crystal; symmetry; case; method; remark; result; expt.
tantalum digermanide (TaGe2); P6222, no. 180; (0001) surface, 11.2 Å slab; GGA-PBEsol; -; density of states within about 0.2 eV of the Fermi energy 0.718 states/eV per atom; -
Bi4Se5S; Pm; -; PBE+D3(BJ); -; "polycrystalline shear modulus in the Voigt-Reuss-Hill approximation 23.44 GPa; Hill-averaged Young's modulus 58.22 GPa; enthalpy of mixing ΔH_mix from the R-3m end members Bi2Se3 and Bi2S3 5.605 meV atom⁻¹"; -
epsilon-InAu3; -; -; revPBE; -; density of states within about 0.2 eV of the Fermi energy 0.310 states/eV per atom; -
GaYO3; R32, no. 155; -; MACE-MPA-0+D3(BJ) (machine-learned potential); -; enthalpy of formation -2.8 eV per atom; -
Ni2CeSiGe(100); I4mm, no. 107; 4.1 Å slab; optB86b-vdW; doubtful: the average over energy may be far from the value at the Fermi level itself, and can even change the other way; density of states within about 0.2 eV of the Fermi energy 1.776 states/eV per atom; -
AgScBr4; P2/m, no. 10; two-dimensional structure, 1L nanosheet; PBE+D3(BJ); -; VBM depth below vacuum 6.0 eV; -
NaCl-type lithium bromide(001); -; 8.1 Å slab; LDA; -; γ_surf 0.2 J m⁻²; -
TiPbSr2O6; I4/m, no. 87; -; GGA-PBEsol; -; calculated band-gap energy 1.8 eV; -
zinc blende cadmium sulphide(110); F-43m, no. 216; 10.3 Å slab; HSE; -; calculated lowest direct band-gap energy E_dir 2.645 eV; bulk CdS (sphalerite, F-43m): band gap = 2.42 eV (298 K)
Ni7RuSi4(100); C2/m, no. 12; 15.2 Å slab; GGA-PBE; -; work function φ 4.3 eV; -
WNbSi4(100); C2/m, no. 12; 4.0 Å slab; GGA-PBEsol; -; "mean nearest-neighbor separation 2.517 angstrom; distance between the top and bottom atomic planes of the slab 2.475 angstrom; minimum nearest-neighbour distance 2.475 angstrom"; -
CsCl-type AlPt; -; -; PW91+SOC; -; density of states within about 0.2 eV of the Fermi energy 0.339 states/eV per atom; -
AlIn5N6; P3m1, no. 156; neutral vacancy on the N sublattice (site 6 of 6), 36-atom supercell, referenced to the pure elements; GGA-PBEsol; -; defect formation enthalpy ΔH_f 2.2 eV; -
copper (Cu); -; thin film exposing the (001) face, thickness ≈ 11 Å, Pt substituted for the outermost Cu; GGA-PBEsol; -; work function φ 5.8 eV; -
chalcopyrite ZnSiP2; I-42d; -; GGA-PBE; -; static ε_r 12; static permittivity = 11.52 (average over crystal directions)
GeSi5; Imm2; -; HSE; -; calculated band-gap energy 1.2 eV; -
NiAs-type nickel(II) telluride(10-10); P63/mmc, no. 194; 6.9 Å slab; LDA; -; density of states within about 0.2 eV of the Fermi energy 0.580 states/eV per atom; -
GeSn3O8; Immm, no. 71; P substitutional on O (site 3 of 3), 1 of 16 replaced; GGA-PBEsol; -; "net spin magnetisation per cell 1 μB; highest spin magnetic moment among all atomic sites 0.307 μB"; -
Y2Pd2Pb; P4/mbm; -; vdW-DF-cx; -; enthalpy of formation -0.9 eV per atom; -
AlWAs; I4mm, no. 107; -; GGA-PBEsol; -; calculated band-gap energy 0.0 eV; -
In4AgCu3S8; C2, no. 5; -; GGA-PBEsol; -; calculated band-gap energy 0.0 eV; -
Zn4Be2TeS2Se3; Cm, no. 8; -; GGA-PBE; -; calculated band-gap energy 1.5 eV; -
Si2N2O; Cmc21; Ga substituting for Si, 1 in 12; SevenNet-0 (machine-learned potential); -; substitution energy 3.3 eV; -
Zr2GeSiO8; I-4, no. 82; -; HSE06@PBE; -; "calculated max. energy gap near E_F 6.046 eV; calculated energy gap between occupied and unoccupied states 6.046 eV"; -